1. Sc$_2$CoPt$_3$Ag$_2$ in Fmmm, no. 69: r2SCAN volume per atom 15.9 Å^3/atom
2. ZrMoS4 in Pm, +3% biaxial strain in the (001) plane: r²SCAN+D3(BJ) volume per atom 20.6 Å^3/atom
3. double perovskite strontium aluminum tantalate, uniaxial [001] strain of +1.2%: PBEsol volume per atom 11.8 Å^3/atom
4. dititanium nitride in R$\bar{3}$m, no. 166: TPSS volume per atom 12.4 Å^3/atom [lab value: Ti2N (I41/amd): volume 12.58 Å³/atom (diffraction)]
5. AgSbS in C2/m, no. 12, at 1.5 GPa: PET-MAD-S 1.6+D3(BJ) (machine-learned potential) volume per atom 22.6 Å^3/atom
6. WRu$_2$Zn in Fm$\bar{3}$m, no. 225, at 7.5 GPa: vdW-DF3-opt1 volume per atom 13.6 Å^3/atom
7. Ta$_2$V$_3$ in Fmmm, no. 69, at 4 GPa: SevenNet-0 (machine-learned potential) volume per atom 15.1 Å^3/atom
8. TiRuRhIn in F$\bar{4}$3m, no. 216: PBEsol volume per atom 15.1 Å^3/atom
9. CdHg$_2$ZnTeS$_3$ in Amm2, no. 38: Stillinger-Weber (force field) volume per atom 25.8 Å^3/atom
10. WC-type HfS in P-6m2, -1.2% biaxial strain in the (11-20) plane: mBEEF volume per atom 16.5 Å^3/atom
11. CaCuF$_6$ in R$\bar{3}$, no. 148, biaxially strained by -1.6% in the (0001) plane: PBEsol volume per atom 12.9 Å^3/atom
12. orthorhombic perovskite barium metaplumbate: LDA volume per atom 15.6 Å^3/atom [lab value: volume 15.44 Å³/atom (diffraction)]
13. B2PSb in R3m: LDA volume per atom 14.4 Å^3/atom
14. NaAuS$_2$ in C2/m, no. 12: TM volume per atom 22.1 Å^3/atom
15. Cs$_2$Na$_2$Mg$_4$SbAs$_3$ in I4mm, no. 107, biaxially strained by -2.4% in the (001) plane: PET-OMAD-S (machine-learned potential) volume per atom 29.1 Å^3/atom
16. wolframite-type scandium tantalate in P2/c, no. 13, uniaxial [010] strain of -1%: PBEsol volume per atom 11.5 Å^3/atom
17. HfNb$_2$Au in P4/mmm, no. 123: HSE06 volume per atom 18.7 Å^3/atom
18. CuZn3Te4 in P-43m, -1% biaxial strain in the (110) plane: PBEsol volume per atom 26.6 Å^3/atom
19. NiAs-type palladium monotelluride, biaxially strained by -0.5% in the (0001) plane: TPSS volume per atom 21.5 Å^3/atom [lab value: unstrained PdTe (P63/mmc): volume 21.17 Å³/atom (diffraction)]
20. TaWIr6 in P-6m2: PET-OMat-S (machine-learned potential) volume per atom 14.9 Å^3/atom
21. Co$_2$SiGe$_2$ in P$\bar{3}$m1, no. 164: LDA volume per atom 12.5 Å^3/atom
22. La$_3$RhAl$_3$Sn$_2$ in P$\bar{6}$2m, no. 189: PET-OMat-S (machine-learned potential) volume per atom 24.9 Å^3/atom
23. BaPt4Zn in F-43m: HSE06 volume per atom 19.0 Å^3/atom
24. Zr$_2$ZnGa in P4/mmm, no. 123: r2SCAN volume per atom 18.5 Å^3/atom